Calculated properties

| Formula | Space group | Case | Theory | Remark | Result | lab value |
|---|---|---|---|---|---|---|
| Se | C2/m | at 2 GPa | r²SCAN | - | computed E_gap 0.0 eV | Se (hexagonal (grey, metallic), P3121) at ambient pressure: band gap 1.79 eV (300 K) |
| As3Ga2In | P3m1 | - | r2SCAN0 | - | computed E_gap 1.6 eV | - |
| AlCPW | P3m1 | - | PET-OMAD-S (machine-learned potential) | - | volume 15 Å3/atom | - |
| Cu2La | P6/mmm | - | LDA | without LO-TO splitting | top zone-centre optical mode 199 1/cm | - |
| C5Hf2Ta3 | R-3m | ε_biax = -2% in the (0001) plane | r²SCAN | - | density of states within about 0.2 eV of the Fermi energy 0.242 states/eV per atom | - |
| CHf5N4 | I4/m | lattice parameters set to Ti5CN4 values | AM05 | - | total DOS at the Fermi energy 0.192 states/eV per atom | - |
| HfPtSe4 | P2/m | - | rVV10 | - | B0 38 GPa | - |
| alpha-Bi2O3 | - | - | CHGNet 0.3.0+D3(BJ) (machine-learned potential) | doubtful: it relaxed to a cell whose proportions differ from the given one's by over 8% | volume 16 Å3/atom | volume 16.47 Å³/atom (diffraction) |
| Cu2LiNaSe2 | Immm | ε_biax = +1% in the (001) plane | PET-OMat-S+D3(BJ) (machine-learned potential) | - | volume 24 Å3/atom | - |
| rock-salt InN | Fm-3m | ε_biax = -0.75% in the (001) plane | RPBE | without LO-TO splitting | top zone-centre optical mode 268 1/cm | InN (F-43m): highest zone-centre phonon 457 cm⁻¹ (film, Raman scattering) |
| PW | P6_3mc | - | GGA-PBEsol | - | density of states within about 0.2 eV of the Fermi energy 0.661 states/eV per atom; ⟨vF⟩ 4.401 10⁵ m/s | - |
| brookite (O2Ti) | - | ε_biax = +2.4% in the (001) plane | HSE | - | computed lowest direct bandgap 3.724 eV | unstrained O2Ti (brookite, Pbca): band gap 3.2 eV (direct) |